DFT results

1. AuCu3-type YTl3: DFT-r2SCAN (remark: doubtful) N(E) within ~0.2 eV of EF 0.469 states/eV per atom
2. GaAl2AsSb2 in P3m1, biaxially strained by -0.75% in the (0001) plane: DFT-PBE ε⊥ (normal to the (0001) plane) 0.363 %
3. ordered AlP0.5As0.5 in F-43m: GFN1-xTB (tight binding) mean atomic volume 21.4 A^3/atom
4. protactinium oxytribromide in C2/m, [100]–[010] shear strain: +1.2%: DFT-HSE06 computed lowest direct band-gap energy E_dir 3.147 eV
5. cobalt nickel silicide (CoNi4Si10) in C2/m, uniaxially strained by +3% along [010]: MACE-MPA-0 (machine-learned potential) energy difference ΔE with respect to the unstrained lattice 5.775 meV atom⁻¹, uniaxial stress (tension positive) 4.617 GPa
6. titanium niobium silicide (TiNbSi2) in Fm-3m: r2SCAN+rVV10 mean atomic volume 15.2 A^3/atom
7. hafnium platinum sulfide (HfPtS4) in P2/m, uniaxially strained by +2% along [100]: PBE+D3(BJ) maximum distance from Pt to its first-shell neighbors 2.439 Å, mean transverse strain ε_trans -0.204 %
8. BYNO in Fm-3m: DFT-PBE cell parameter a 8.504 Å, ρ 5.967 g/cm3, mean nearest-neighbor separation 2.231 Å [measured: a = 8.436 Å, density = 6.11 g/cm³]
9. ordered Sn0.25Ge0.25Si0.5O2 in Cmm2: rSCAN (remark: doubtful: it includes the strain energy of another functional's geometry) formation energy per atom -2.33 eV per atom
10. SnGe3SSe3 in Pm: GW (G₀W₀@PBE) computed band gap 0.93 eV
11. mercury barium manganese oxide (HgBa2MnO4) in P4/mmm: RPBE+U N(E) within ~0.2 eV of EF 0.145 states/eV per atom, spin polarization near the Fermi level 81.94 %, largest on-site spin moment 3.118 μB
12. inverse trirutile Mn2TeO6 in P42/mnm: DFT-PBEsol computed band gap 0.00 eV
13. germanium dioxide in P6422: DFT (LDA) mean atomic volume 16.1 A^3/atom [measured: GeO2 (P42/mnm): volume = 9.20 Å³/atom (diffraction)]
14. Al3PSb2 in P3m1: DFT-r2SCAN computed lowest direct band-gap energy E_dir 0.696 eV
15. CdZn2S2Se in I-4m2: DFT-PBEsol (remark: without LO-TO splitting) highest phonon wavenumber at q = 0 (without LO–TO splitting) 307 cm^-1
16. Pb2OF5 in C2/m: DFT-PBE computed band gap 0.91 eV